* (100)-oriented MnBiS2Br surface (C2/m, no. 12), film thickness 6.2 Å: LDA (remark: not the ground state) net magnetic moment 0.97 μB/atom
* CdSnPSb (I2_12_12_1, no. 24), vanadium incorporated on the tin sublattice, sublattice concentration 1/8: r²SCAN+rVV10 (remark: doubtful: it includes the strain energy of another functional's geometry) substitution energy 0.47 eV
* (110)-oriented Hf4CuZn3 surface (P4/mmm, no. 123), film thickness 6.8 Å: HSE06 calculated band gap 0.00 eV
* Sr2ZnGa2 (C2/m, no. 12): PBEsol density of states within about 0.2 eV of the Fermi level 0.636 states/eV per atom, shear modulus (Hill average) 22.00 GPa, Young's modulus (Hill average) 55.46 GPa, Poisson's ratio (Hill average) 0.261, longitudinal speed of sound in a polycrystal 3.695 km/s, transverse speed of sound in a polycrystal 2.102 km/s
* (100)-oriented Sc4Ru3Fe surface (I4/mmm, no. 139), film thickness 6.7 Å: MACE-MPA-0 (machine-learned potential) surface energy 1.75 J/m2
* (11-20)-oriented SrPtTeO6 surface (P312, no. 149), film thickness 5.2 Å: r2SCAN electron affinity 6.14 eV
* Ba2LaRuO6 (R-3, no. 148): vdW-DF2 largest spin moment on one atom 1.901 μB; vs measured: Ba2LaRuO6 (P-1): ordered moment = 1.96 μB (powder, for Ru, neutron diffraction)
* VTaCSe2, bromine incorporated on the selenium sublattice (next to 3 Ta) in a sheet, dopant: Br, 5.56%: r2SCAN (remark: doubtful) work function 4.73 eV